Crystal, Symmetry, System, Method, Remark, Result, experiment
Heusler LuNi2Sn, -, -, RPBE, -, unit cell dimension a 6.475 Å, a = 6.345 Å (diffraction)
"calcium-doped Hf0.5Zr0.5O2 in the polar Pca2_1 phase, Ca on 3.12% of cation sites with compensating V_O on 1.56% of O sites", -, "film orientation (111), biaxial strain -2%, one Zr16Hf15CaO63 SQS, switching path: uniform, polar ↔ spacer layer swap", HSE06 on r2SCAN+rVV10 geometries, -, calculated band gap (at the transition state) 5.32 eV, -
"C–Ag pair (neutral atoms, isolated)", -, "lowest electronic state obtained, classical binary collision, repulsive part of the potential only, silver on carbon at rest, incident energy in the lab frame", scalar-relativistic r2SCAN, not checked against measurements, stopping cross section due to elastic nuclear collisions at 998 eV 441 eV Å²; stopping cross section due to elastic nuclear collisions at 2994 eV 792 eV Å²; stopping cross section due to elastic nuclear collisions at 9981 eV 1300 eV Å²; stopping cross section due to elastic nuclear collisions at 29942 eV 1700 eV Å², -
near-interface V_O for SiO2 on the polar c-plane faces of 4H-SiC, -, "a-SiO2/4H-SiC(000-1) C-face, interface 2, 1.7 Å into the a-SiO2, site bonded to 2 Si", TASK, one site in one model; shallow levels aren't counted, thermodynamically stable charge state with EF at the 4H-SiC valence band maximum 2 e; stable defect charge in the n-type limit (EF = E_CBM) of 4H-SiC -1 e, -
gas-phase reaction YCl3(NH2Me) → YCl3 + MeNH2, -, -, ωB97M-V//PBE0-D3(BJ), not checked against measurements, BDE_298 154.8 kJ mol⁻¹; Gibbs free energy of reaction at 298 K and 1 bar 111 kJ mol⁻¹; Gibbs free energy of reaction at 500 K and 1 bar 79 kJ mol⁻¹; Gibbs free energy of reaction at 700 K and 1 bar 48 kJ mol⁻¹, -
amorphous oxide with a metal composition of In:Ga:Zn = 5:1:3, -, "O atom (bonded to 4 In; 3.70 Å from the defect) at interstitial H (charge +1; as a hydroxyl; nearest metals Zn at 2.4 Å, In at 2.6 Å, Ga at 2.6 Å, In at 2.8 Å and In at 3.1 Å)", DFT-r2SCAN, "not checked against measurements; a learned potential made the glass; without the cell's charged background, about 0.2 eV higher per unit of positive charge; with the core hole its sign may differ", "O 1s binding energy shift without final-state effects, relative to the O average in the defect-free film 0.64 eV; initial-state O 1s core-level binding energy shift relative to the same atom in the defect-free structure 0.12 eV", -
non-crystalline Al2O3 with 7.2 surface OH groups per square nanometer, -, "reaction SiPh(OMe)3 → SiPh(OMe)2* + OMe* (SiPh(OMe)3 = trimethoxy(phenyl)silane), cell footprint 2.22 nm²", r2SCAN+rVV10, "a product has no bond to the surface, and might desorb; one patch of a glass that a learned potential made; the slab has a lower form", newly formed Si-O bond length in the product 1.64 Å; newly formed O-Al bond length in the product 1.74 Å, -
amorphous indium gallium oxide (In:Ga = 1:1) with self-trapped holes forming a peroxide defect of charge +2, -, "in a few-Å radius around an O site at the VB edge, original nearest neighbors Ga 1.87 Å, In 2.04 Å, In 2.23 Å", HISS, "a learned potential made the glass; not checked against measurements, and a related check on crystals missed; one site in one model", E_CBM - E(2+/0) 1.64 eV; E(2+/0) - E_VBM 1.92 eV, -
bare (100) face of TiN, -, "tricarbonyl(trimethylenemethane)ruthenium adsorbed on a full inhibitor layer of trimethoxy(propyl)silane (bound by Si(nPr)(OMe)3 → SiC5H13O2* + CH3O*; 1.7 per nm²), less one molecule per cell,, cell footprint 1.78 nm²", optB88-vdW//r2SCAN+rVV10, not checked against measurements, "adsorption energy for molecular (undissociated) adsorption, negative if favourable -1.53 eV", -
perovskite SrTiO3 with 2 Sc for Ti and 1 O vacancy in 8 formula units, -, "lowest arrangement found, stress-free, space group Pm, pseudocubic axes a ≤ b ≤ c", DFT (LDA), "the same calculation in r2SCAN+rVV10 missed its lab check; the cell is polar, so this may be a frozen ferroelectric's response; its symmetry isn't settled; omits the quantum motion that keeps real SrTiO3 non-polar", "frequency of the a-polarised soft phonon 71 cm⁻¹; soft-mode wavenumber along b 20 cm⁻¹; soft-mode frequency ωs in the c direction 84 cm⁻¹; Δε_soft/ε_ion along a 0.69; soft-mode fraction of the ionic dielectric tensor component ε_ion,bb 0.69; relative weight of the soft mode in the phonon part of the permittivity (E ∥ c) 0.21", -
HF* + O* → OH* + F* on Cu(111), -, -, harmonic transition-state theory on r2SCAN+rVV10//rev-vdW-DF2, the same calculation in rev-vdW-DF2 missed its lab check on barriers, "log10 of the reverse rate constant in s⁻¹ at 300 °C, per site at unit coverages 5.3", -
atomic H adsorbed on Al-terminated θ-CuAl2(001) precovered with 4.8 N(CH3)2 per nm², -, 1.46 nm² of surface per periodic cell, r2SCAN+rVV10//rev-vdW-DF2, the same calculation in rev-vdW-DF2 missed its lab check on clean surfaces; the surface itself rearranges; the search may have missed a lower arrangement of the layer, formation energy w.r.t. H2 gas -0.04 eV; adsorption energy relative to that on the clean surface (positive = destabilized) 0.04 eV, -
V_O in a-In-Ga-Zn-O (In:Ga:Zn = 1:3:6), -, "average over samples, Fermi energy at the conduction band bottom, with respect to ½O2", DFT-HSE06, a learned potential made the glass; not checked against measurements, formation energy at the most stable site in charge state +2 2.63 eV; formation energy at the most stable site in charge state 0 2.53 eV, -
the gas-phase dissociative electron attachment e⁻ + BiI3 → BiI2 + I⁻, -, -, r2SCAN-D4//ωB97X-D3(BJ), not checked against measurements, thermochemical threshold at 0 K -1.08 eV, -
non-crystalline SiO2 carrying 4.1 OH per nm² of surface, -, "N atom (in a molecule with no bond to the surface; bonded to 2 C and Sn; accepting an H bond from O) of intact adsorbed Sn(NMe2)4, adsorbate coverage of 0.69 per nm²", r2SCAN ΔSCF on r2SCAN+rVV10 geometries, "not checked against measurements; one small patch, and a learned potential made the glass; the surface is metastable, as it has a lower form; at best metastable, as a reacted form is lower", N 1s core-level shift (CLS) referenced to N with 2 C and one Sn as bonded neighbors in the isolated Sn(NMe2)4 molecule 1.35 eV; ΔBE_initial(N 1s) vs. N bonded to 2 C and Sn in Sn(NMe2)4(g) 2.01 eV; final-state (screening) part of the N 1s shift (relative to N bonded to 2 C and Sn in gaseous Sn(NMe2)4) -0.66 eV, -
C, #227, "relaxed [111] tensile loading at a fixed hydrostatic pressure of −2 GPa, stress and strain measured from equilibrium at that pressure", DFT-r2SCAN, -, "lowest phonon frequency at 12.5% tensile strain (small-supercell wavevectors, translational modes excluded, negative if imaginary) 13.31 THz", -
Ru(0001) with 1 ML of H in fcc sites, -, "S atom (bonded to 3 Ru of the surface) of adsorbed atomic S, adsorbate coverage of 0.99 per nm²", r2SCAN ΔSCF on r2SCAN+rVV10 geometries, not checked against measurements, "XPS chemical shift of S 2p3/2 vs. S bonded to 2 H in H2S(g) (adsorbate-free surface work function added) -3.68 eV; S 2p3/2 binding-energy shift excluding final-state relaxation, with the pre-adsorption surface work function added (reference: S bonded to 2 H in gas-phase H2S) 1.04 eV; final-state (FS) term of the S 2p3/2 CLS (ref. S bound to 2 H in H2S gas, adsorbate-free surface WF added) -4.72 eV", -
hexagonal La2O3, -, Nb on the La site (NbLa), DFT-HSE06, less sure for a partly filled d or f shell; r2SCAN misplaces the host's 4f levels; a charge may not be stable; the host's gap may be too narrow, E(-/2-) - E_VBM 5.01 eV; E_CBM - E(-/2-) 0.26 eV, -
"Ta-substituted beta-Ga2O3 (C2/m, Ga-site fraction 2.5%, dopant concentration 9.5×10²⁰ cm⁻³)", -, "neutral dopant in a periodic supercell, site coordinated by 6 O, undoped r2SCAN lattice parameters, without SOC", TASK on r2SCAN geometries, not checked against measurements, mean energy of the second-lowest majority-spin Ta d level in the conduction band (above the valence band edge) 5.20 eV; bottom of the second-lowest majority-spin Ta d level in the conduction band (above the valence band edge) 5.18 eV; top of the second-lowest majority-spin Ta d level in the conduction band (above the valence band edge) 5.21 eV; filling of the second-lowest majority-spin Ta d level in the conduction band 0.0 %; share on Ta of the second-lowest majority-spin Ta d level in the conduction band 77 %, -
dissociative electron capture by gaseous CF3CH2CH3 to form the CF3⁻ anion and neutral C2H5, -, "parent molecule: 1,1,1-trifluoropropane", B2GP-PLYP-D3(BJ)//ωB97X-D3(BJ), not checked against measurements, thermochemical threshold at 0 K 2.55 eV, -
amorphous HfO2 with 6.7 OH per nm², -, "Cl atom (in Cl2HHfO; bonded to Hf; one of 2 alike) of the adsorbed product of the step O-HfCl3* + H2O → O-HfCl2(OH)* + HCl (earlier: HfCl4 binds at O-H and loses Cl as HCl), coverage 0.84 per nm²", PBEsol ΔSCF on r2SCAN+rVV10 geometries, "not checked against measurements; one small patch, and a learned potential made the glass; the product may have lower forms", ΔEB(Cl 2p3/2) relative to Hf-bonded Cl in HfCl4 gas -2.81 eV, -
Co, P63/mmc, "cleavage through a sheet of Sb on Co sites in the (0001) plane, 4.78 Sb per nm² or 1 per 4 primitive cells of the plane, neutral cell, cut between atomic planes 1.98 Å apart", DFT-PBEsol, not checked against measurements, "change in unrelaxed cleavage energy per Sb atom with respect to the pristine crystal -1.54 eV; σ_max of the rigid traction–separation curve 29.3 GPa; peak traction change Δσ_max/σ_max,0 relative to the pure crystal -19.2 %", -
glassy InGaZnO4, -, "In atom (bonded to 6 O; 2.30 Å from the defect) at an O vacancy (charge 0; the missing O was bonded to 1 In and 2 Ga; nearest metals Ga at 1.6 Å, Ga at 1.8 Å, In at 2.3 Å, Zn at 2.9 Å and Zn at 3.0 Å)", HSE06 on r2SCAN geometries, "such values missed their lab check, which had only other elements; a learned potential made the glass; the sign means little, as η is near 1", ¹¹⁵In quadrupolar coupling constant C_Q -200 MHz, -
ZnO, -, P on the O site (PO), G0W0@r2SCAN + r2SCAN relaxation energies, the host's gap may be too narrow; not converged with the cell's size; not checked against measurements, E(0/-) - E_VBM 2.08 eV, "ZnO (P63mc): defect level above the valence band 130 meV (for P, acceptor, O site)"
dissociation of adsorbed SiF3 into SiF2* and F* on Si-terminated t-MoSi2(112) (tetragonal), -, -, RPBE//rev-vdW-DF2, not checked against measurements, ΔE_rxn (species adsorbed separately) 0.19 eV, -
one Nb atom on free-standing graphene with a divacancy whose 4 rim atoms each carry one H, -, -, r2SCAN+rVV10, this method missed its lab check, ETS − E_free atom for penetration through the sheet -1.82 eV; energy relative to bulk Nb at the transition state for passing through 4.95 eV; relative energy of the pass-through transition state (zero: adatom on pristine sheet) -0.57 eV, -
"Ca–Hg pair (neutral atoms, isolated)", -, "zero of energy at infinitely separated atoms, lowest electronic state obtained", scalar-relativistic MP2, not checked against measurements, pair potential V(r) at r = 3 Å 0.098 eV; pair potential V(r) at r = 3.25 Å -0.030 eV, -
gas-phase reaction Ir(EtCp)(C2H4)2 → Ir(EtCp)(C2H4) + C2H4, -, -, a collision-limit estimate on ωB97M(2)//PBE0-D3(BJ), not checked against measurements, "log10(k∞,max/s⁻¹) at 200 °C -4.5; log10(k∞,max/s⁻¹) at 300 °C -0.5; log10(k∞,max/s⁻¹) at 400 °C 2.4", -
Mg-doped wurtzite ZnO with Mg on 16.7% of cation sites, -, "(0001) film, equibiaxial strain +2%, one SQS realization, cell contents Zn40Mg8O48", DFT-PBEsol, not checked against measurements, "ε11^S (static, ⊥ c) 9.23; c-axis static dielectric constant, strain-clamped 10.43", -
amorphous In-Ga-Zn oxide (In:Ga:Zn = 2:1:1), -, "In atom (bonded to 5 O; 3.29 Å from the defect) at interstitial H (charge -1; as a hydroxyl; nearest metals In at 2.6 Å, Zn at 2.6 Å, In at 2.6 Å, In at 2.6 Å and Zn at 2.7 Å)", LAK on r2SCAN geometries, "such values missed their lab check, which had only other elements; a learned potential made the glass; it may ionize in a larger cell; metals trap two of the electrons, and in HSE06 such forms are almost never as stable as charge +1; the sign means little, as η is near 1", ¹¹⁵In quadrupolar coupling constant C_Q -194 MHz, -
substitutional Cr on the Hf site in freestanding 1T-HfSe2 monolayer, -, -, rev-vdW-DF2, depends on the cell's size; not checked against measurements, formation energy when neutral (from bcc Cr and hcp Hf) 2.87 eV, -
a Ge dangling bond (backed by two Si and one Ge) near the interface of SiO2 on relaxed Si0.75Ge0.25(001), -, 0.9 Å into the Si0.75Ge0.25 from interface 1, DFT-HSE06, one site in one model; this method failed its lab check on Si and SiC, position of the vertical 0 → -1 level above the top of the valence band of Si0.75Ge0.25 1.02 eV; reorganisation energy released in charge state -1 after vertical charge transition from 0 0.54 eV; position of the vertical -1 → 0 level above the top of the valence band of Si0.75Ge0.25 -0.10 eV; reorganisation energy released in charge state 0 after vertical charge transition from -1 0.58 eV; configuration-coordinate difference ΔQ between the 0 and -1 charge states 4.9 amu^½ Å, -